| Formula | Space group | Case | Functional | Remark | Calculated minimum vertical band gap [eV] | expt. |
|---|---|---|---|---|---|---|
| MoSeS | P-3m1 | +1.6% biaxial strain in the (0001) plane, other dimensions held | rev-vdW-DF2 | - | 0.623 | - |
| orthorhombic tridymite (silicon dioxide) | C222₁, #20 | +0.5% strain applied along the [100] axis | DFT-PBEsol | - | 5.524 | unstrained SiO2 (P42/mnm): optical gap = 8.75 eV (single crystal, 290 K, optical absorption threshold) |
| tetragonal Li₅AlN₂Te | P4/mmm, #123 | - | DFT-HSE06 | - | 1.318 | - |
| CdIn2S4 | Fd-3m | - | B3LYP | - | 2.716 | smallest direct gap = 2.62 eV (300 K, absorption) |
| trigonal Sn₃Ge₂Si | P3m1, #156 | - | DFT (LDA) | doubtful: the gap is so narrow that the bands may be crossed or inverted | 0.046 | - |
| In2GaAlAs4 | Pm | - | vdW-DF | doubtful: the gap is so narrow that the bands may be crossed or inverted | 0.033 | - |
| trigonal ScInGa₂O₆ | P3̄m1, #164 | - | DFT-HSE06 | - | 4.029 | - |
| cubic barium tin oxide | - | - | DFT-PBE | - | 0.970 | smallest direct gap = 3.1 eV (cubic perovskite, single crystal, optical transmission) |
| CdI2-type hafnium diselenide | - | (0001) biaxial strain, ε = +1% | DFT-HSE06 | - | 2.056 | unstrained HfSe2 (1T, P-3m1): smallest direct gap = 2.02 eV (reflectivity) |
| wurtzite SiGe | - | - | DFT-HSE06 | - | 1.018 | - |
| monoclinic GaAlN₂ | Cm, #8 | biaxially strained by +2.4% in the (001) plane, cell otherwise fixed | DFT-PBE | - | 2.388 | - |
| Mg2SnSe6Te | - | sheet | DFT-HSE06 | - | 1.563 | - |
| orthorhombic Li₂HOI | Pnma, #62 | - | PBE+D3(BJ) | - | 4.502 | - |
| rhombohedral Mg₂GeSiO₆ | R3, #146 | (0001) biaxial strain, ε = -1% | DFT-PBEsol | - | 4.976 | - |
| monoclinic ZrWO₅ | Pm, #6 | (001) biaxial strain, ε = +2% | PBE0@PBE | - | 3.338 | - |
| rutile TiO2 | P42/mnm | -1% biaxial strain in the (001) plane | PW91 | - | 1.786 | unstrained TiO2 (rutile, P42/mnm): smallest direct gap = 3.2 eV |
| orthorhombic In₂GaP₂As | Imm2, #44 | - | DFT-r2SCAN | - | 0.967 | - |
| tetragonal MgZnO₂ | P4/mmm, #123 | (001) biaxial strain, ε = +1.5% | WC | - | 2.642 | MgZnO2 (alloy, P63mc): band gap = 4.5 eV (film) |
| Ga2AlN3 | Imm2 | +1% uniaxial strain along [010] | HSE06@PBE | - | 3.749 | Ga2AlN3 (alloy, P63mc): band gap = 4.09 eV (film, photoluminescence peak) |
| trigonal PbZnI₄ | P3m1, #156 | lattice fixed to that of PbCdI₄ | PBE0@PBE | - | 3.175 | - |
| cubic thallium hexachlorostannate | Fm3̄m, #225 | (110) biaxial strain, ε = -0.8% | HSE06@PBE | - | 3.704 | - |
| Ba2HfZrO6 | Fm-3m | - | DFT-PBE | - | 3.221 | - |
| tetragonal beryllium selenate | I4̄, #82 | - | r²SCANh | - | 6.509 | - |
| tetragonal HZO | P4̄m2, #115 | (001) biaxial strain, ε = +2% | HSE06@PBE | - | 5.984 | - |